| compound | symmetry | case | measured | method | result |
|---|---|---|---|---|---|
| CaPd2Si2 | I4/mmm | 6 GPa | CaPd2Si2 (I4/mmm) at ambient pressure: a = 4.22, c = 9.77 Å | DFT (LDA) | lattice parameter a 4.049 Å; unit-cell edge length c 9.689 Å; ρ 6.463 g/cc; average nearest-neighbor distance 2.493 Å; average distance from the Pd site to its 8 nearest neighbors 2.627 Å |
| SnSi2Ge3 | Imm2 | +1.2% biaxial strain in the (001) plane | - | DFT-PBE | lattice parameter a 4.145 Å; cell parameter along the b axis 12.43 Å; unit-cell edge length c 5.757 Å; ρ 4.398 g/cc; average nearest-neighbor distance 2.475 Å; minimum distance from Sn to its nearest neighbors 2.635 Å |